{"compound": "ScBa2TaO6", "space_group": "P4/mmm", "system": "P4/mmm order with 67% unlike pairs", "method": "DFT (r2SCAN)", "calculated density [g/cm³]": 7.037, "mean nearest-neighbor separation [Å]": 2.188, "lattice parameter a [Å]": 5.854, "c lattice constant [Å]": 4.108}
{"compound": "tetragonal MnSe", "space_group": "P4/nmm", "method": "rev-vdW-DF2", "calculated density [g/cm³]": 6.030, "mean nearest-neighbor separation [Å]": 2.374, "lattice parameter a [Å]": 3.564, "c lattice constant [Å]": 5.807, "average nearest-neighbor distance at the 8-coordinate Mn site [Å]": 2.447, "experiment": "MnSe (cubic, Fm-3m): density 5.45 g/cm³ (298 K)"}
{"compound": "CsCl-type KBr", "method": "DFT-PBEsol", "calculated density [g/cm³]": 3.250, "mean nearest-neighbor separation [Å]": 3.405, "lattice parameter a [Å]": 3.932, "average nearest-neighbor distance at the 8-coordinate K site [Å]": 3.405, "experiment": "KBr (Fm-3m): density 2.747 g/cm³ (initial density of shock-wave samples)"}
{"compound": "hexagonal Be", "space_group": "P63/mmc", "method": "DFT-PBEsol", "calculated density [g/cm³]": 1.904, "mean nearest-neighbor separation [Å]": 2.204, "lattice parameter a [Å]": 2.261, "c lattice constant [Å]": 3.551, "average nearest-neighbor distance at the 12-coordinate Be site [Å]": 2.232, "experiment": "density 1.85 g/cm³ (α), a = 2.285, c = 3.583 Å (hcp)"}
{"compound": "orthorhombic Ta2NbSi6", "space_group": "C222", "method": "DFT-PBEsol", "calculated density [g/cm³]": 8.020, "mean nearest-neighbor separation [Å]": 2.566, "lattice parameter a [Å]": 4.766, "lattice parameter b [Å]": 8.257, "c lattice constant [Å]": 6.560, "average nearest-neighbor distance at the 10-coordinate Si site [Å]": 2.682}
{"compound": "hexagonal InB3N4", "space_group": "P-6m2", "method": "rev-vdW-DF2", "calculated density [g/cm³]": 3.490, "mean nearest-neighbor separation [Å]": 1.702, "lattice parameter a [Å]": 2.947, "c lattice constant [Å]": 12.86, "average nearest-neighbor distance at the 3-coordinate In site [Å]": 1.702}
{"compound": "Cr3VSi4", "space_group": "R3", "method": "DFT-PBEsol", "calculated density [g/cm³]": 5.471, "mean nearest-neighbor separation [Å]": 2.314, "lattice parameter a [Å]": 6.474, "c lattice constant [Å]": 8.008, "average nearest-neighbor distance at the 13-coordinate V site [Å]": 2.628}
{"compound": "Cs2PdC2", "space_group": "P-3m1", "method": "DFT-PBEsol", "calculated density [g/cm³]": 4.639, "mean nearest-neighbor separation [Å]": 2.216, "lattice parameter a [Å]": 5.589, "c lattice constant [Å]": 5.243, "average nearest-neighbor distance at the 12-coordinate Cs site [Å]": 3.631, "experiment": "a = 5.633 Å (X-ray powder diffraction)"}
{"compound": "tetragonal Cs2NiO2", "space_group": "I4/mmm", "method": "DFT-PBEsol", "calculated density [g/cm³]": 4.665, "mean nearest-neighbor separation [Å]": 2.219, "lattice parameter a [Å]": 4.353, "c lattice constant [Å]": 13.39, "average nearest-neighbor distance at the 5-coordinate Cs site [Å]": 3.080, "experiment": "a = 4.407, c = 13.561 Å (298 K, powder X-ray diffraction)"}
{"compound": "WMoS4", "space_group": "P-6m2", "method": "PBE+D3(BJ)", "calculated density [g/cm³]": 6.509, "mean nearest-neighbor separation [Å]": 2.403, "lattice parameter a [Å]": 3.151, "c lattice constant [Å]": 12.10, "average nearest-neighbor distance at the 6-coordinate Mo site [Å]": 2.399}
{"compound": "AgGaSeTe", "space_group": "R3m", "method": "PBE+D3(BJ)", "calculated density [g/cm³]": 6.423, "mean nearest-neighbor separation [Å]": 2.570, "lattice parameter a [Å]": 3.676}
{"compound": "trigonal WNbS3Te", "space_group": "P3m1", "method": "PBE+D3(BJ)", "calculated density [g/cm³]": 7.201, "mean nearest-neighbor separation [Å]": 2.500, "lattice parameter a [Å]": 3.231, "c lattice constant [Å]": 12.77, "average nearest-neighbor distance at the 6-coordinate Nb site [Å]": 2.652}
{"compound": "tetragonal Sr2SnZrO6", "space_group": "P4/mmm", "method": "DFT-PBEsol", "calculated density [g/cm³]": 5.806, "mean nearest-neighbor separation [Å]": 2.212, "lattice parameter a [Å]": 5.781, "c lattice constant [Å]": 4.117, "average nearest-neighbor distance at the 6-coordinate Sn site [Å]": 2.041}
{"compound": "tetragonal Ba2ZrNbO6", "space_group": "P4/mmm", "method": "DFT-PBEsol", "calculated density [g/cm³]": 6.550, "mean nearest-neighbor separation [Å]": 2.218, "lattice parameter a [Å]": 4.125, "c lattice constant [Å]": 8.267, "average nearest-neighbor distance at the 6-coordinate Nb site [Å]": 2.047}
{"compound": "cubic perovskite CsPbF3", "system": "-0.75% biaxial strain in the (001) plane", "method": "DFT-PBEsol", "calculated density [g/cm³]": 6.019, "mean nearest-neighbor separation [Å]": 2.586, "shortest bond length from F to its first coordination sphere [Å]": 2.384, "longest F–X distance (X = first-shell neighbor) [Å]": 2.410, "ε_zz (z normal to the (001) plane) [%]": 0.340, "experiment": "unstrained CsPbF3 (Pm-3m): density 6 g/cm³"}
{"compound": "orthorhombic GaB3N2Sb2", "space_group": "Pmm2", "method": "rev-vdW-DF2", "calculated density [g/cm³]": 4.710, "mean nearest-neighbor separation [Å]": 1.703, "lattice parameter a [Å]": 3.328, "lattice parameter b [Å]": 6.731, "c lattice constant [Å]": 5.880, "average distance from the Sb site to its first coordination shell [Å]": 2.169}